indium monoselenide (InSe) in C2/m, -1% biaxial strain in the (100) plane
functional: HSE06+D3
calculated minimum direct energy gap: 2.092 eV
E(ε) − E(0): 0.842 meV/atom
average in-plane stress (tensile positive): -0.465 GPa
observed: unstrained InSe (hexagonal layered): smallest direct gap = 1.4 eV

BaCu2O2 in I41/amd, +3% biaxial strain in the (001) plane
functional: HSE06
calculated minimum direct energy gap: 2.432 eV

Cu2SiSe3 in Cc, +2.25% biaxial strain in the (010) plane
functional: TASK
calculated minimum direct energy gap: 0.971 eV

Rb3Cs3Cd6AsP5 in P31m
functional: HSE06
calculated minimum direct energy gap: 0.857 eV
hole conductivity effective mass (directional harmonic mean): 0.157 m0

C3H6N8O in P21/c, at 4 GPa
functional: LDA
calculated minimum direct energy gap: 2.822 eV

BaLa2Nb2O9 in I4/mmm, +1% uniaxial strain along [100], other dimensions held
functional: r2SCAN
calculated minimum direct energy gap: 2.117 eV

BaSrSc4O8 in P-31m
functional: HSE06
calculated minimum direct energy gap: 5.625 eV

anatase titanium dioxide in I41/amd
functional: rMS-RPBEl
calculated minimum direct energy gap: 2.791 eV
observed: smallest direct gap = 3.98 eV (anatase, experiment quoted from earlier work)

CuNb13O33 in C2/m
functional: HSE06
calculated minimum direct energy gap: 2.449 eV

BaZnBiH in P3m1
functional: HSEsol
calculated minimum direct energy gap: 1.061 eV

lithium orthoniobate (Li3NbO4) in C2/m
functional: DD-RSH-CAM
calculated minimum direct energy gap: 5.075 eV

Zn2CdSnO4 in Imm2
functional: r2SCANh
calculated minimum direct energy gap: 2.316 eV

2H-strontium nickelate, +3% uniaxial strain along [1-100]
functional: HSE06
calculated minimum direct energy gap: 3.278 eV
hole conductivity effective mass (directional harmonic mean): 2.292 m0
E(ε) − E(0): 5.051 meV/atom
uniaxial normal stress (compression negative): 4.404 GPa

AgAuGa2Se4 in I-4
functional: r2SCANh
calculated minimum direct energy gap: 0.762 eV

tin(IV) fluoride (SnF4) in C2/c, at 4 GPa
functional: HSE06+D3
calculated minimum direct energy gap: 5.602 eV

RbKCdO2 in I4mm, +1.5% biaxial strain in the (001) plane
functional: r2SCANh
calculated minimum direct energy gap: 2.769 eV
median photon energy hν for optical transitions: 7.100 eV